Computed values

crystal, space group, case, method, remark, result, experimental value
Bi2 S6 Sb1 Sc1, #160, -, PBE+D3(BJ), -, density 5.418 g/cm³; mean distance to the nearest neighbour 2.680 Å; lattice constant a 3.889 Å; lattice constant c 54.54 Å; mean distance from the S site to its first shell of neighbours 2.766 Å, -
ScNbO2, R-3m, -, MACE-MPA-0 (machine-learned potential), -, formation energy -2.38 eV per atom, -
ordered CdS0.125Se0.875, #6, +4.5% shear strain between [100] and [001], PBE, -, computed smallest direct gap 0.773 eV, -
Al1 Ge1 La1, #109, -, PBEsol, doubtful: it includes the strain energy of another functional's geometry, formation energy -0.72 eV per atom, -
Co1 Fe2 Ni2 Pt3, #25, -, PBEsol, -, volume 12.6 Å³ per atom, -
Al1 Cd1 Mg14, #187, -, PBE, -, formation energy -0.02 eV per atom, -
Mn1 Te2 Zn1, #166, "+2.4% uniaxial strain along [0001], other dimensions held", PBE, -, net magnetic moment 0.96 μB per atom, -
wurtzite BP, #186, -, PBE, -, lowest optical phonon at the zone centre (negative if imaginary) 215.7 cm⁻¹, -
α-ZnAl2S4, -, -, PBE, -, static dielectric constant 11.5, -
Ba1 O3 Ta1, #221, -, optB88-vdW, -, bulk modulus 183 GPa, -
21R-SiC, #160, -1% uniaxial strain along [1-100], PBEsol, -, volume 10.3 Å³ per atom, unstrained SiC (P3m1): volume 10.35 Å³/atom (diffraction)
B2 Cr1 Fe4 Si1, #140, at 10 GPa, PBEsol, -, volume 9.2 Å³ per atom, -
ordered CoGe0.5Si0.5, #31, -, PBEsol, -, density of states within about 0.2 eV of the Fermi level 0.568 states/eV per atom; spin polarisation near the Fermi level -23.50 %; largest spin moment on one atom 0.307 μB, -
HfZr2TaMo2, Imm2, -1.5% biaxial strain in the (001) plane, PBEsol, -, longest distance from Zr to its first shell of neighbours 3.244 Å; strain normal to the (001) plane 1.744 %, -
C1 Hf1 N1 Zr1, #10, "-1.5% uniaxial strain along [001], other dimensions held", optB86b-vdW, -, "density of states within about 0.2 eV of the Fermi level 0.252 states/eV per atom; energy relative to the unstrained cell 4.720 meV/atom; uniaxial stress, positive in tension -7.785 GPa", -
Ge1 Ni3 Pt1 Si3, #6, +0.5% biaxial strain in the (001) plane, PBEsol, -, volume 13.0 Å³ per atom, -